{"compound": "B2 ZrRu", "method": "PBE", "a-axis length [Å]": 3.269, "lab value": "a = 3.25 Å (diffraction)"}
{"compound": "NiAs-type MnAs", "method": "revTPSS", "a-axis length [Å]": 3.608, "lattice constant c [Å]": 5.465, "lab value": "a = 3.722, c = 5.702 Å (B8_1, phase stable up to 27 C)"}
{"compound": "RbY(TeO3)2", "space_group": "Pnma", "method": "revPBE", "a-axis length [Å]": 14.517, "b lattice parameter [Å]": 6.122, "lattice constant c [Å]": 9.414, "lab value": "a = 13.728, b = 6.041, c = 8.632 Å (298 K, diffraction, on the paper's own axes)"}
{"compound": "barringerite (Fe2P)", "method": "r²SCAN", "a-axis length [Å]": 5.780, "lattice constant c [Å]": 3.400, "lab value": "a = 5.865, c = 3.456 Å (Fe2P type)"}
{"compound": "zinc-blende ZnSe", "space_group": "F-43m", "method": "revTPSS", "a-axis length [Å]": 5.679, "lab value": "a = 5.671 Å (cubic)"}
{"compound": "CaBi2", "space_group": "Cmcm", "method": "vdW-DF2", "a-axis length [Å]": 4.851, "b lattice parameter [Å]": 18.024, "lattice constant c [Å]": 4.754, "lab value": "a = 4.696, b = 17.081, c = 4.611 Å (orthorhombic ZrSi2 type, 300 K, powder XRD, on the paper's own axes)"}
{"compound": "A15 Cr3Ga", "space_group": "Pm-3n", "method": "vdW-DF2", "a-axis length [Å]": 4.679, "lab value": "a = 4.645 Å (Cr3Si type)"}
{"compound": "PtHg", "space_group": "P4/mmm", "method": "vdW-DF3-opt2", "a-axis length [Å]": 2.998, "lattice constant c [Å]": 3.927, "lab value": "a = 2.971, c = 3.825 Å (diffraction)"}